In experiments on KMnO4 (Pnma), the volume is 16.20 Å³/atom (diffraction). With r2SCAN+rVV10, we obtain for KMnO4 [Pnma, No. 62] a volume of 15.0 Å^3/atom. Calculations on Cu5GaO3S [P2_1/c, No. 14] with r2SCAN+rVV10 yield a volume of 12.6 Å^3/atom. Calculations on AlSi [I4/mmm] with DFT (r2SCAN) yield a volume of 15.5 Å^3/atom. Calculations on Al2GeN4Zn [Pmn2_1, No. 31] with DFT (r2SCAN) yield a volume of 10.9 Å^3/atom. With DFT (r2SCAN), we obtain for Si3O4 [P2] a volume of 14.1 Å^3/atom. Calculations on Al2Mn [C2/c, No. 15] (spin polarisation off) with DFT (r2SCAN) yield a volume of 13.0 Å^3/atom. With r2SCAN+U, we obtain for CrF [Pnma] a volume of 14.2 Å^3/atom. Calculations on MgWAg2 [Fm-3m] with DFT (r2SCAN) yield a volume of 17.4 Å^3/atom. With r2SCAN+rVV10, we obtain for AlHgSb3Si [C222_1, No. 20] a volume of 29.5 Å^3/atom. Calculations on Sr5V6O18 [Pmmm] with DFT (r2SCAN) yield a volume of 11.4 Å^3/atom. When O5V2 (Pmmn) is measured, the volume is 12.80 Å³/atom (292 K, diffraction). With r2SCAN+rVV10, we obtain for O5V2 [Cmm2, No. 35] (spin polarisation off) a volume of 12.2 Å^3/atom. With r2SCAN+U, we obtain for O6V2Zr [Cm, No. 8] a volume of 11.3 Å^3/atom. With r2SCAN+rVV10, we obtain for ordered Ge0.4Si0.6Se [Pnma, No. 62] a volume of 22.6 Å^3/atom. With DFT (r2SCAN), we obtain for Co4Si3 [Cmcm] a volume of 11.8 Å^3/atom. Calculations on Ho2O12S3 [Pbcn, No. 60] with r2SCAN+rVV10 yield a volume of 15.7 Å^3/atom. With DFT (r2SCAN), we obtain for PmScSiO5 [P-1] a volume of 12.5 Å^3/atom. With r2SCAN+U, we obtain for BaMnO5Ta [C2/m, No. 12] a volume of 12.7 Å^3/atom. Calculations on AuBaGaSe3 [Fdd2, No. 43] with r2SCAN+rVV10 yield a volume of 27.9 Å^3/atom. With DFT (r2SCAN), we obtain for Ca4P2Se [Pnma] a volume of 26.1 Å^3/atom. Calculations on LiPb5MnTa6S13 [R3m] with DFT (r2SCAN) yield a volume of 20.8 Å^3/atom. Calculations on NiO3SrZn [C2/m, No. 12] with r2SCAN+U yield a volume of 11.8 Å^3/atom. Calculations on O5Ru2Zn [Pmn2_1, No. 31] with DFT (r2SCAN) yield a volume of 10.8 Å^3/atom. Calculations on ordered Bi2Te0.5S2.5 [P2_1/m, No. 11] with DFT (r2SCAN) yield a volume of 28.9 Å^3/atom. With r2SCAN+rVV10, we obtain for MgSeSn [Cmcm, No. 63] a volume of 23.4 Å^3/atom. With DFT (r2SCAN), we obtain for LaYb2N3 [R-3m] a volume of 14.9 Å^3/atom. Calculations on Ga3MoO8Zn2 [P4_322, No. 95] with DFT (r2SCAN) yield a volume of 10.6 Å^3/atom. With DFT (r2SCAN), we obtain for Co2MnW [F-43m, No. 216] a volume of 12.6 Å^3/atom. Calculations on BiGa5Ge2 [R-3m, No. 166] with DFT (r2SCAN) yield a volume of 25.5 Å^3/atom. With r2SCAN+rVV10, we obtain for Bi2ZnZrO6 [Pc] a volume of 14.6 Å^3/atom. With DFT (r2SCAN), we obtain for Mo4Si [Pnnm, No. 58] a volume of 15.0 Å^3/atom. With DFT (r2SCAN), we obtain for NiPd4 [R-3m, No. 166] a volume of 14.3 Å^3/atom. With DFT (r2SCAN), we obtain for As3Cu2SrTa [P-4m2, No. 115] a volume of 20.4 Å^3/atom.